- 1T-SnSe$_2$ (P$\bar{3}$m1), nanosheet, 2 layers: PBEsol+D3(BJ) IP 5.87 eV
- rhombohedral ordered PbS$_{0.5}$Te$_{0.5}$(11$\bar{2}$0) (R$\bar{3}$m), 4.4 Å film: DFT (LDA) IP 4.94 eV
- Ga3Te2Se, sheet: PBE+D4 (remark: doubtful) IP 5.01 eV
- InN(10$\bar{1}$0), 6.2 Å film: PW91 IP 5.18 eV
- rutile MgF$_2$(110) (P4$_2$/mnm), 16.4 Å film: PBE0 IP 10.85 eV
- A-type La$_2$O$_3$(11$\bar{2}$0), 7.8 Å film: DFT-PBEsol IP 3.99 eV
- Sb, (0001) film, about 7 Å thick, with Bi for the outermost Sb: revPBE IP 3.33 eV
- rhombohedral ordered Cd$_{0.4}$Zn$_{0.6}$S$_{0.8}$Te$_{0.2}$(11$\bar{2}$0) (R3m), 4.1 Å film: revPBE+D3 IP 5.78 eV
- 2H beta-GaSe, nanosheet, 2 layers: HSE06@PBE IP 5.90 eV [experiment: GaSe (P-6m2): ionisation energy 5.4 eV (ultraviolet photoemission in ultrahigh vacuum)]
- WS$_2$, neutral vacancy on the W sublattice (V$_{\mathrm{W}}$) in a sheet, 36-atom cell: DFT-PBE IP 5.63 eV
- KAlF$_4$, film, in (100) orientation,, about 7 Å thick (on the ordered crystal's own axes), with H for the outermost F: HSEsol IP 8.13 eV
- CsLuS2 (R-3m), (11-20) surface, 6.0 Å film: DFT-PBE IP 3.80 eV